First-principles data

TaMoSSe3 [P3m1, No. 156], As_Se (site 2 of 3), 1/12 substitution
functional: optB88-vdW
average DOS within approximately ±0.4 eV of the Fermi level: 0.482 states/eV per atom

yttrium bromide (YBr3) [C2/m, No. 12], 2D form, 3L
functional: PBE+D3(BJ)
valence band maximum below the vacuum level: 7.36 eV

Ag6SbAsO8 [P23]
functional: revTPSS
V/N: 14.9 Å^3/atom

ordered Ga0.5Al0.5As [Cm, No. 8], V_As[0] (site 2 of 6), 36 atoms per supercell, pure elements as reference
functional: PBEsol+D3(BJ)
remark: doubtful: it includes the strain energy of another functional's geometry
formation energy: 3.81 eV

Sr2HfRuO6 [I4/m, No. 87]
functional: DFT (LDA)
average DOS within approximately ±0.4 eV of the Fermi level: 0.342 states/eV per atom
spin polarization near E_F: -44.97 %
largest local spin magnetic moment μ_spin: 1.032 Bohr magnetons

potassium tetrafluoroaluminate (KAlF4) [I-4m2, No. 119], (100) facet, film thickness 14.6 Å
functional: DFT (PBE)
specific surface energy: 0.17 J/m^2

BaAg2HfO4 [C2/m, No. 12]
functional: MACE-MPA-0 (machine-learned potential)
E_form: -2.14 eV atom⁻¹

GeSiO4 [C2221], (110) surface, 15.2 Å film
functional: DFT (r2SCAN)
CBM depth below vacuum: 3.86 eV

ordered Hf0.5Zr0.5N [P4/mmm, No. 123], (110) facet, film thickness 9.1 Å
functional: DFT (LDA)
average DOS within approximately ±0.2 eV of the Fermi level: 0.377 states/eV per atom

NbMoCr2N2 [P4mm, No. 99]
functional: DFT (LDA)
average DOS within approximately ±0.2 eV of the Fermi level: 0.433 states/eV per atom

LiScBi2O7 [C2, No. 5]
functional: PBEsol0
theoretical HOMO-LUMO gap: 2.603 eV

MgPt3N3F3 [Pm, No. 6]
functional: DFT (PBE)
length of lattice vector a: 6.330 Å
unit-cell edge length b: 3.022 Å
unit cell dimension c: 7.676 Å
crystal density: 8.432 g cm⁻³
mean nearest-neighbor separation: 1.924 Å
β angle of the conventional unit cell: 108.2 degrees

In2SeS [R3m], sheet, 1 layer
functional: DFT (LDA)
remark: doubtful
CBM depth below vacuum: 4.88 eV

CaCdSn2O6 [R3]
functional: DFT (PBEsol)
direction-averaged hole mass m_h (harmonic mean): 2.103 m_e
enthalpy of mixing ΔH_mix from the R-3 end members CaSnO3 and CdSnO3: -5.830 meV/atom

Pb2SnSe2Te [I4/mmm, No. 139]
functional: MACE-MPA-0 (machine-learned potential)
remark: without LO-TO splitting
ω_max(Γ): 114 1/cm

Cd3SnS4 [Cmmm]
functional: PBE+D3
remark: doubtful: the average over energy may be far from the value at the Fermi level itself, and can even change the other way
average DOS within approximately ±0.4 eV of the Fermi level: 0.119 states/eV per atom

Sn3CGe2 [P3m1, No. 156], Ge_i[0], 24 atoms per supercell, pure elements as reference
functional: DFT (PBEsol)
formation energy: 1.28 eV

CoNiAl5 [Cm, No. 8], (010) facet, film thickness 5.6 Å
functional: DFT (PBEsol)
average DOS within approximately ±0.2 eV of the Fermi level: 0.621 states/eV per atom

Ga2In2As3Sb [Pmm2, No. 25]
functional: DFT (PBEsol)
crystal density: 5.535 g cm⁻³
mean nearest-neighbor separation: 2.537 Å
length of lattice vector a: 4.214 Å
unit-cell edge length b: 8.473 Å
unit cell dimension c: 6.013 Å
mean separation ⟨d⟩ between indium and its 4 closest neighbors: 2.663 Å

ruthenium (Ru), (0001)-oriented slab, ~8 Å thick, outermost Ru replaced by Ir
functional: vdW-DF-cx
average DOS within approximately ±0.2 eV of the Fermi level: 0.899 states/eV per atom

alpha-germanium selenide, 2D form, 2L
functional: r2SCAN+rVV10
valence band maximum below the vacuum level: 4.70 eV
expt.: GeSe (orthorhombic layered, Pnma): ionisation energy 5.48 eV (XPS)

MgCdZn2S4 [R3m, No. 160], (11-20) facet, film thickness 5.9 Å
functional: vdW-DF-cx
remark: doubtful: it includes the strain energy of another functional's geometry
specific surface energy: 0.68 J/m^2

Tl2ZnICl3 [P2_1, No. 4]
functional: DFT (PBE)
remark: doubtful
conduction-band effective mass: 0.89 m_e

TiSnS2Te2 [P3m1, No. 156], V_Te[0] (next to 3 Sn), supercell of 24 atoms
functional: r2SCAN+D3(BJ)
average outward breathing displacement of the defect's nearest neighbours: -0.065 Å
largest atomic shift in the host crystal: 0.173 Å

W2MoSi6 [C222, No. 21], (001) facet, film thickness 6.6 Å
functional: vdW-DF-C09
work function: 4.34 eV

Si2CGe [P3m1], (11-20) surface, 5.2 Å film
functional: DFT (PBE)
specific surface energy: 0.56 J/m^2

Ni3Al4 [C2/m, No. 12], (001) facet, film thickness 18.6 Å
functional: DFT (r2SCAN)
average DOS within approximately ±0.2 eV of the Fermi level: 0.376 states/eV per atom

Ba2SrSn3O9 [P-3m1, No. 164], Cl_O (4-fold site), 1/18 substitution
functional: SevenNet-l3i5 (machine-learned potential)
energy of substitution: 2.31 eV

spinel ZnIn2O4 [Fd-3m]
functional: DFT (LDA)
remark: doubtful: it includes the strain energy of another functional's geometry
E_form: -1.82 eV atom⁻¹

tungsten disulfide (WS2) [P6_3/mmc, No. 194], 2D form, number of layers: 1
functional: DFT (PBE)
valence band maximum below the vacuum level: 5.57 eV
expt.: WS2 (R3m): ionisation energy 5.74 eV (film, 1 layer)

Sn2PtS3Se3 [Cm], sheet, 2 layers
functional: rVV10
cleavage energy E_cl: 0.42 J/m^2

YSc6InN8 [Cmmm, No. 65], V_Sc[0] (site 2 of 2), supercell of 32 atoms
functional: DFT (r2SCAN)
remark: doubtful: the moment doesn't fit the electron count, so bands are partly filled on this k-mesh
total spin magnetic moment of the cell: 2.832 Bohr magnetons
largest local spin magnetic moment μ_spin: 0.295 Bohr magnetons